Simulation summary

At the DFT-r2SCAN level, tetragonal SrNbNO₂ (P4mm, No. 99) (+1.5% [100]/[001] shear strain) (remark: without LO-TO splitting) shows a highest zone-center phonon of 834 cm⁻¹. According to LAK, trigonal KLiCdO₂ (P3m1, No. 156) has a theoretical smallest direct gap of 1.874 eV. According to HSEsol, orthorhombic VWRhPt (Pmmm, No. 47) (+4.5% [100]/[001] shear strain) has a density of states within about 0.2 eV of the Fermi level of 0.381 states/eV per atom, a mean Fermi velocity of 7.454 10⁵ m/s, an energy relative to the unstrained cell of 17.33 meV/atom and a shear stress of 8.923 GPa. Experiment gives NaCN (Fm-3m) a refractive index of 1.452 (at 589 nm, 298 K). At the HSE06+BSE level, antiferroelectric sodium cyanide (Pmmn, No. 59) shows a binding energy of the lowest direct exciton of 2.779 eV, an energy of the lowest bright exciton of 4.184 eV and a refractive index at 589 nm with excitons of 1.648. According to DFT-r2SCAN, rhombohedral SrPdH₂ (R3̄m, No. 166) has a hole mass (harmonic mean over directions) of 0.371 m_e. At the DFT-HSE06 level, monoclinic CuAgHgSnSe₂Te₂ (C2, No. 5) shows a volume of 29 Å³ per atom. At the DFT-r2SCAN level, tetragonal ZnLaCoAl₂ (P4/mmm, No. 123) shows a density of 5.551 g/cm³, a mean distance to the nearest neighbour of 2.459 Å, a lattice constant a of 4.517 Å, a lattice constant c of 4.651 Å and a mean distance from the Zn site to its 2 nearest neighbours of 2.325 Å. At the DFT-r2SCAN level, orthorhombic Ga₂Al₂BN₅ (Imm2, No. 44) (remark: without LO-TO splitting) shows a highest zone-center phonon of 971 cm⁻¹. At the HSE06+BSE level, NaMgAsO4 (I-4) shows a binding energy of the lowest direct exciton of 1.795 eV, an energy of the lowest bright exciton of 5.105 eV and a refractive index at 589 nm with excitons of 1.647. According to PET-OMat-S (machine-learned potential), tetragonal Ca₄AlAs (P4/mmm, No. 123) has a lowest optical phonon at the zone centre (negative if imaginary) of 63.81 cm⁻¹. As measured, unstrained NiO (R-3m) has a band gap of 3.86 eV (powder, diffuse reflectance). According to PBEsol+SOC, rhombohedral nickelous oxide (NiO) (R3̄m, No. 166) ([11̄00] axis strained uniaxially by -1%) has a theoretical band gap of 0.7 eV. At the PET-OMAD-S (machine-learned potential) level, monoclinic Ti₄AlSn (C2/m, No. 12) shows a volume of 17 Å³ per atom.